LuInSe2 (R3m); rVV10; atomic volume 28.3 Å³/atom
AsGaIn2P2 (I-4m2), -1.5% biaxial strain in the (001) plane; GFN1-xTB (tight binding); atomic volume 24.9 Å³/atom
Ga2InPSb2 (P3m1), at 4 GPa; PET-OMat-S (machine-learned potential); atomic volume 26.9 Å³/atom
ClI3Ti (P63mc), at 3 GPa; rVV10; atomic volume 33.7 Å³/atom
scheelite LuNbO4 (I41/a); r²SCAN; atomic volume 11.9 Å³/atom
Al3Ni2Sr (P6/mmm); AM05; atomic volume 16.9 Å³/atom
Mg2Pt2Y (I4/mmm); HISS; atomic volume 19.9 Å³/atom
Ag3NiPd (P2/m), at 16 GPa; PBEsol; atomic volume 13.7 Å³/atom
AlAs3B2 (I-4m2), at 10 GPa; PBEsol; atomic volume 15.2 Å³/atom
silica (I-42d), +2% uniaxial strain along [110]; PBEsol; atomic volume 15.5 Å³/atom; vs experiment: unstrained SiO2 (P3121): volume = 12.62 Å³/atom (diffraction)
Au3Al (P63/mmc); HSE06; atomic volume 16.8 Å³/atom
CuNiRhSc (F-43m); r²SCAN; atomic volume 13.8 Å³/atom